[DFT-HSE06] BiZr2F11 in Ibam: calculated direct band gap = 6.62 eV
[DFT-r2SCAN] Mg3(BO3)F3 in P6_3/m, no. 176: atomic volume = 10.4 Å³ per atom [experiment: volume = 10.41 Å³/atom (diffraction)]
[DFT-r2SCAN] Ba2Pt intermetallic in R-3m, no. 166: magnetization M = 0.00 μ_B/atom
[r2SCAN+rVV10] CoRhO2(OH)2 (100) in C2/m, no. 12, spin-unpolarized: ionization potential = 4.08 eV